Ti2NiAl5 in P2, at 16 GPa; DFT (LDA); computed band gap: 0.00 eV
willemite-II silicon nitride, external pressure of 4 GPa; PBEsol0; computed band gap: 6.18 eV [observed: Si3N4 (amorphous) at ambient pressure: band gap 5.0 eV (approximate value)]
monoclinic SnGe<sub>3</sub>S<sub>4</sub> in #6; HSE06@PBE; computed band gap: 1.52 eV [observed: Ge0.75Sn0.25S (Pnma): band gap 1.4 eV (nanostructure, diffuse reflectance)]
rhombohedral BTO; HSEsol; computed band gap: 4.00 eV [observed: BaTiO3 (tetragonal, P4mm): band gap 3.3 eV]
GeSiO4 in C2; DFT-PBE; computed band gap: 4.27 eV
trigonal HgZnSe<sub>2</sub> in #156, +1.6% biaxial strain in (10-10), no Poisson relaxation; TPSS (remark: doubtful: the gap is so narrow that the bands may be crossed or inverted); computed band gap: 0.02 eV
monoclinic In<sub>5</sub>Ga<sub>3</sub>Te<sub>3</sub>Se<sub>5</sub> in #8; DFT (LDA); computed band gap: 0.00 eV
trigonal Cu<sub>2</sub>ScGaO<sub>4</sub> in #164; DFT-HSE06; computed band gap: 1.66 eV
trigonal AgCu<sub>5</sub>Cl<sub>6</sub> in #156, under uniaxial strain of -0.75% in the [11-20] direction; GFN1-xTB (tight binding); computed band gap: 1.43 eV
trigonal Zn<sub>2</sub>SSe in #156, -1.2% isotropic strain within the (0001) plane; DFT (LDA); computed band gap: 1.37 eV
Ta6AsP5 in P-62m, +2% uniaxial strain along [0001]; DFT-PBE; computed band gap: 0.00 eV
monoclinic B<sub>2</sub>PAs in #6; DFT-PBEsol; computed band gap: 0.97 eV
tetragonal HfZrSi<sub>2</sub>O<sub>8</sub> in #82; DFT (LDA); computed band gap: 4.33 eV
orthorhombic GaAlPSb in #25, -1% isotropic strain within the (010) plane; PBE0 (remark: doubtful: the step to a band edge, which was taken from another method's bands, may not hold here); computed band gap: 1.74 eV
Ca6N2PSb in P4/mmm; HSE06@PBE; computed band gap: 1.56 eV
rocksalt potassium bromide in #225; GW (G0W0 from PBE); computed band gap: 6.83 eV [observed: optical gap 6.7 eV (lowest absorption peak)]
t-zirconium dioxide; GLLB-SC; computed band gap: 7.16 eV [observed: band gap 5.8 eV (tetragonal)]
tetragonal Ti<sub>2</sub>Pt<sub>2</sub>SiGe in #115, under uniaxial strain of -3.6% in the [100] direction; DFT-PBE; computed band gap: 0.68 eV
TiMoSTe3 in P3m1, -0.75% uniaxial strain along [0001]; r2SCAN+rVV10 (remark: doubtful: so small a gap may close between the k-points); computed band gap: 0.08 eV
TlSe-type thallium indium ditelluride in #140, +2% biaxial strain in (110), no Poisson relaxation; DFT-PBE; computed band gap: 0.15 eV [observed: unstrained TlInTe2 (I4/mcm): band gap 0.86 eV (indirect)]
orthorhombic Pb<sub>3</sub>HfTi<sub>2</sub>S<sub>9</sub> in #65; DFT-PBEsol; computed band gap: 0.00 eV
InTaSe4 in P-6m2, at 2 GPa; PBE+D3(BJ); computed band gap: 0.00 eV
orthorhombic FeOF (iron oxyfluoride) in #31, -3.6% biaxial strain in (001), no Poisson relaxation; DFT-PBEsol; computed band gap: 0.39 eV
monoclinic Li<sub>2</sub>TaNbO<sub>6</sub> in #5; DFT-PBEsol; computed band gap: 3.76 eV
tetragonal Sr<sub>2</sub>ZrTiO<sub>6</sub> in #99, external pressure of 6 GPa; PBE0; computed band gap: 4.88 eV
trigonal Ga<sub>2</sub>PAs in #156; HSE06@PBE; computed band gap: 1.43 eV [observed: Ga2PAs (alloy, F-43m): band gap 2.0 eV (300 K)]
cubic double perovskite ScPb<sub>2</sub>TaO<sub>6</sub>; DFT-PBEsol; computed band gap: 2.51 eV
tetragonal HfW<sub>2</sub>VO<sub>8</sub> in #115; DFT-PBEsol; computed band gap: 0.00 eV
BeCl2 in Ibam, on the lattice of BeBr2; PBE0@PBE; computed band gap: 8.35 eV
cubic HfS<sub>2</sub> (hafnium disulfide) in #205; PBE+D3(BJ); computed band gap: 0.46 eV [observed: HfS2 (P-3m1): band gap 2.06 eV (20 K, transmittance and thermoreflectance)]
CdBe3S3Se in P3m1; DFT-PBEsol; computed band gap: 2.08 eV
orthorhombic Ba<sub>2</sub>TiSnO<sub>6</sub> in #25; DFT-HSE06; computed band gap: 3.12 eV